PBE predicts that neutral V_Ga in GaAlP2 (No. 31) (pure-element reservoirs, 32-atom supercell) has a formation enthalpy of 4.58 eV.
PBEsol predicts that Mg3ZnSi4N8 (No. 1) has a harmonic mean of the directional hole effective masses of 1.211 m0 and an E_mix (ref. MgSiN2 and ZnSiN2, both Pna21) of -1.020 meV per atom.
PBEsol gives As3SbSe2Te4 (Pm) (remark: doubtful) a lattice parameter b of 4.023 Å and a cell parameter along the c axis of 9.742 Å.
PBE predicts that a CoCuAs4(110) slab (No. 2) (film 8.7 angstroms in thickness) has a calculated bandgap energy of 0.00 eV.
r2SCAN+rVV10 predicts that a sheet of SiSSe (P3m1) (4 layers) (remark: doubtful) has an ionization potential of 5.22 eV.
PBE gives the (11-20) surface of NiCoSi4 (R-3m) (7.6 Å film) an electron work function of 4.94 eV.
PET-OMat-S (machine-learned potential) gives Sb_Te in rock-salt strontium telluride (sublattice concentration 1/16) a substitution energy of 2.08 eV.
PBE gives a hexagonal sodium phosphide(0001) slab (film 8.8 angstroms in thickness) a mean nearest-neighbour distance of 2.908 Å, a film thickness measured between the outermost atomic centers of 7.242 Å and a min. internuclear distance of 2.870 Å.
r2SCAN predicts that a ferroelectric lithium tantalate(11-20) slab (film 10.4 angstroms in thickness) has a conduction band minimum below the vacuum level of 3.11 eV.
r2SCAN gives AuPdZn2 (No. 225) an enthalpy of formation of -0.41 eV atom⁻¹.
LDA gives a wolframite-type scandium tantalate(001) slab (No. 13) (film 5.1 angstroms in thickness) a conduction band minimum below the vacuum level of 4.31 eV.
PBEsol predicts that a Ti2VMoN2(100) slab (No. 44) (film 8.0 angstroms in thickness) has an electron work function of 3.65 eV.
PBEsol predicts that MgCdZnTe3 (No. 186) has a unit-cell edge length a of 4.465 Å and a cell parameter along the c axis of 22.12 Å.
As measured, MoSe2 (P63/mmc) has a formation enthalpy of -234.2 kJ/mol (powder, 298.15 K, fluorine-combustion calorimetry). MACE-MPA-0+D3(BJ) (machine-learned potential) gives 3R-molybdenum diselenide (No. 160) an enthalpy of formation of -0.70 eV atom⁻¹.
PBEsol predicts that CuPt-ordered In2AsSb has an enthalpy of formation of -0.11 eV atom⁻¹.
PBE predicts that Yb4SO3 (No. 221) (remark: doubtful) has an average volume per atom of 16.1 Å³ per atom.
LDA predicts that a FeCo2(0001) slab (No. 164) (film 6.2 angstroms in thickness) (remark: doubtful: it includes the strain energy of another functional's geometry) has an E_surf of 3.26 J/m^2.
In experiments on CrSiTe3 (R-3), the band gap is 0.4 eV (layered rhombohedral R-3, single crystal, 300 K, UV-visible absorption) and the ordered moment is 2.8 μB (rhombohedral van der Waals layered, single crystal, for Cr, 2 K, isothermal magnetization). HSE06 predicts that CrSiTe3 (chromium silicon telluride) (No. 148) has a calculated largest energy gap near the Fermi level of 0.604 eV, a calculated energy of the lowest unoccupied state relative to the highest occupied state of 0.604 eV and a maximum atom-resolved spin moment of 3.399 μ_B.
PBEsol gives Ti2Ru2IrRhAl2 (No. 107) an enthalpy of formation of -0.90 eV atom⁻¹.
LDA gives the (010) surface of BaAg2TiS4 (I222) (10.5 Å film) a calculated bandgap energy of 0.70 eV.
r2SCAN+rVV10 gives neutral V_S in Al4TeSe2S (No. 156) (32-atom supercell) a calculated largest energy gap near the Fermi level of 0.469 eV and a calculated energy of the lowest unoccupied state relative to the highest occupied state of 0.469 eV.
PBEsol predicts that WTi2VO8 (C222) has a net magnetic moment μ of 0.20 μB per atom.
PBEsol predicts that Se substituting for S (next to 2 Sc and 2 Zr) in Sc2ZrAs2S2 (Pmmm) (1 in 8) has an electronic DOS in a window of about ±0.4 eV centered on the Fermi energy of 0.359 states/eV per atom.
r2SCAN predicts that Ba3SrTaNbO9 (P3m1) (remark: doubtful) has a harmonic mean of the directional hole effective masses of 1.871 m0.